DFT results

| Formula | Symmetry | System | Functional | Remark | Highest phonon wavenumber at q = 0 (without LO–TO splitting) [cm^-1] | measured |
|---|---|---|---|---|---|---|
| GaAl6As6P | R3m | - | MACE-MPA-0 (machine-learned potential) | without LO-TO splitting | 378 | - |
| TiGaAl | I4_1md | - | PET-OMAD-S (machine-learned potential) | without LO-TO splitting | 343 | - |
| cubic calcium fluoride | - | uniaxial strain ε = -0.75% along [110] | PBE+D3(BJ) | without LO-TO splitting | 322 | unstrained CaF2 (fluorite, Fm-3m): highest zone-centre phonon 323 cm⁻¹ (single crystal, 300 K, Raman spectroscopy) |
| Ge2HfSnO6 | P4/mmm | - | DFT (PBE) | without LO-TO splitting | 791 | - |
| antifluorite Na2S | Fm-3m | -0.8% biaxial strain in the (001) plane | PET-OMat-S (machine-learned potential) | without LO-TO splitting | 199 | - |
| Cu2O | Pn-3m | +2.4% biaxial strain in the (111) plane | optB88-vdW | without LO-TO splitting | 622 | unstrained Cu2O (Pn-3m): highest zone-centre phonon 79 meV (Γ4- (Γ15-) mode) |
| HfMo2Si2 | I4/mmm | - | DFT (PBE) | without LO-TO splitting | 521 | - |
| Cu3Au-type HfRh3 | - | - | DFT (PBEsol) | without LO-TO splitting | 212 | - |
| ZrRuPBr | Pmm2 | - | PET-OMAD-S (machine-learned potential) | without LO-TO splitting | 302 | - |
| hexagonal gallium(III) nitride | - | biaxially strained by +2.4% in the (0001) plane | GFN1-xTB (tight binding) | without LO-TO splitting | 453 | unstrained GaN (P63mc): highest zone-centre phonon 692 cm⁻¹ (300 K, inelastic x-ray scattering) |
| potassium hexahydridoplatinate | Fm-3m | - | DFT (PBEsol) | without LO-TO splitting | 2105 | - |
| zinc-blende ZnS | F-43m | +1.5% biaxial strain in the (001) plane | BLYP | without LO-TO splitting | 234 | unstrained ZnS (F-43m): highest zone-centre phonon 278 cm⁻¹ (at 16 K, by Raman scattering) |
| LaYAl2O6 | P4/mmm | - | MACE-MPA-0 (machine-learned potential) | without LO-TO splitting | 739 | - |
| Lu2ZnS4 | Fd-3m | - | PET-OMat-S+D3(BJ) (machine-learned potential) | without LO-TO splitting | 359 | - |
| HgSc2S4 | P-42m | - | PET-OMAD-S+D3(BJ) (machine-learned potential) | without LO-TO splitting | 370 | - |
| SrSi2 | P6/mmm | - | DFT (PBE) | without LO-TO splitting | 388 | - |